{"formula": "GaInS3", "sg": "#2", "experimental value": "GaInS3 (P61): band gap 2.73 eV (imaging spectroscopic ellipsometry)", "xc": "hybrid DFT (HSE06)", "calculated band gap [eV]": 3.07}
{"formula": "CdF3Na", "sg": "#161", "xc": "DFT (r2SCAN)", "volume [Å³ per atom]": 14.2}